First-principles data

r2SCAN gives monoclinic Ag2O3Zr (C2/m, no. 12) a K0 of 112 GPa. r2SCAN predicts that orthorhombic C2Mn4Zn (Pnma, no. 62) has a largest atomic magnetic moment of 2.77 μB, a saturation magnetic polarisation Js of 1.58 T, an absolute spin polarisation at the Fermi level of 60 % and a magnetic energy difference ΔE = E_other − EFM (lowest-energy other order) of 53 meV per magnetic atom. r²SCAN+rVV10 gives InGaS3 (Pnnm) a V/N of 22.3 Å^3/atom. RPBE gives a (001) slab of orthorhombic Pt2TiZn (Pmmn, no. 59) a RPBE adsorption energy of H of -0.06 eV. r2SCAN gives rhombohedral BO3Rh (R-3c, no. 167) a shear modulus of elasticity of 118 GPa and a Young's modulus of 303 GPa. r²SCAN+rVV10 gives a (10-1) slab of monoclinic KNbSe2 (P2_1/m, no. 11) a surface energy of 0.34 J/m². r2SCAN predicts that Rb8K6Si4Te3F24 (R-3m) has a calculated density of 3.08 g cm⁻³ and a cohesive energy of 4.26 eV atom⁻¹. an estimate of Ce³⁺'s light (r²SCAN+U ΔSCF and a learned potential's force constants) gives cubic FOY (F-43m, no. 216) an estimated Ce³⁺ Stokes shift of 0.14 eV and an estimated bandwidth of each component of the Ce³⁺ emission doublet at 300 K of 157 meV.